Simulation summary

Cd4Ge3N8Si (space group P-4, tetragonal) by PET-OMAD-S (machine-learned potential) => bulk elastic modulus 160 GPa
InAs (space group P63/mmc) by PBEsol => bulk elastic modulus 70 GPa; vs experiment: InAs (zincblende, F-43m): bulk modulus 60 GPa
BiMgZr (space group P4/nmm, tetragonal) by PBEsol => bulk elastic modulus 67 GPa
PbSeSnTe (space group P2/m, monoclinic) by PBEsol => bulk elastic modulus 49 GPa
CuGaSiTe4 (space group I-4) by MACE-MPA-0 (machine-learned potential) => bulk elastic modulus 32 GPa
Be8Ta3Zr (space group Fmmm, orthorhombic) by HSE06 => bulk elastic modulus 166 GPa
AgGa2LiSe4 (space group I-4, tetragonal) by r2SCAN => bulk elastic modulus 47 GPa
Co4Ge4Ta3 (space group Immm, orthorhombic) by PBEsol => bulk elastic modulus 222 GPa
Nb4Ta3W2 (space group P-3m1, trigonal) by PET-OMat-S (machine-learned potential) => bulk elastic modulus 196 GPa
PbTaNO2 (space group P4/mmm), on the lattice of BaTaNO2 by SevenNet-l3i5 (machine-learned potential) => bulk elastic modulus 169 GPa
CaPbTe2 (space group P4/mmm, tetragonal) by MACE-MPA-0 (machine-learned potential) => bulk elastic modulus 37 GPa
MgNi4Ga3 (space group R-3m) by MACE-MPA-0 (machine-learned potential) => bulk elastic modulus 135 GPa
GeHfOs4Zn2 (space group P4/mmm, tetragonal) by r2SCAN => bulk elastic modulus 245 GPa
CdCu2Se2SiTe2 (space group C2, monoclinic) by SevenNet-0 (machine-learned potential) => bulk elastic modulus 48 GPa
TaP (tantalum monophosphide) (space group I4_1md, tetragonal) by r2SCAN => bulk elastic modulus 215 GPa; vs experiment: bulk modulus 225 GPa (synchrotron XRD in a diamond anvil cell)
FeGaRh2 (space group P4/mmm, tetragonal) by PET-OMat-S (machine-learned potential) => bulk elastic modulus 180 GPa
LiRh7 (space group Fm-3m, cubic) by HSE12s => bulk elastic modulus 255 GPa
Fe3Mn2Pt5 (space group P4/mmm, tetragonal), keeping the Mn2Fe3Ni5 lattice by MACE-MPA-0 (machine-learned potential) => bulk elastic modulus 450 GPa
WAu3 (space group Pmmn) by EAM (force field) => bulk elastic modulus 166 GPa
Cd2SiO4 (cadmium orthosilicate) (space group I4/mmm, tetragonal), keeping the Ca2SiO4 lattice by MACE-MPA-0 (machine-learned potential) => bulk elastic modulus 161 GPa; vs experiment: Cd2SiO4 (thenardite structure, Fddd): bulk modulus 119.5 GPa (high-pressure structure refinement)
Nb3Ta2 (space group I4/mmm, tetragonal), keeping the Ta2Mo3 lattice by HSE06 => bulk elastic modulus 267 GPa
Al2As2Ca (space group R-3m, rhombohedral) by PET-OMat-S (machine-learned potential) => bulk elastic modulus 57 GPa
MgPd4Zn3 (space group P4/mmm) by PBEsol => bulk elastic modulus 149 GPa
AlCoMnRh (space group P-42m, tetragonal) by MACE-MPA-0 (machine-learned potential) => bulk elastic modulus 185 GPa